We ran HSE06@PBE on GeO$_{6}$Sr$_{2}$Zr (Fm$\bar{3}$m) (at 5 GPa) and found that its computed band gap is 6.4 eV.
We ran non-SCC DFTB (tight binding) on alpha-quartz SiO2 (P3221) (-1.2% biaxial strain in the (0001) plane) and found that its energy relative to the unstrained cell is 0.863 meV/atom and its mean in-plane stress, positive in tension is -0.949 GPa.
We ran GFN1-xTB (tight binding) on CSi$_{3}$ (R3m) and found that its volume is 16 Å³ per atom.
When Al$_{2}$LaO$_{6}$Sc (P$\bar{3}$m1) is calculated with revTPSS, the hole mass (harmonic mean over directions) is 1.640 m_e.
In the lab, Y2O3 (Ia-3) shows a volume of 14.89 Å³/atom (diffraction). We ran DFT (PBEsol) on yttrium sesquioxide (P$\bar{4}$2$_{1}$c) and found that its volume is 18 Å³ per atom.
We ran SevenNet-l3i5 (machine-learned potential) on MnRu2NiAl4 (Cmmm) and found that its volume is 13 Å³ per atom.
As measured, CdTe (F-43m) has a highest zone-centre phonon of 141 cm⁻¹ (Raman scattering). We ran DFT-LDA on zinc-blende CdTe (F-43m) (remark: without LO-TO splitting) and found that its highest zone-center phonon is 151 cm⁻¹.
When Co$_{4}$NiSi$_{8}$V$_{9}$ (Immm) is calculated with DFT (PBE), the magnetic moment is 0.0 μB per atom.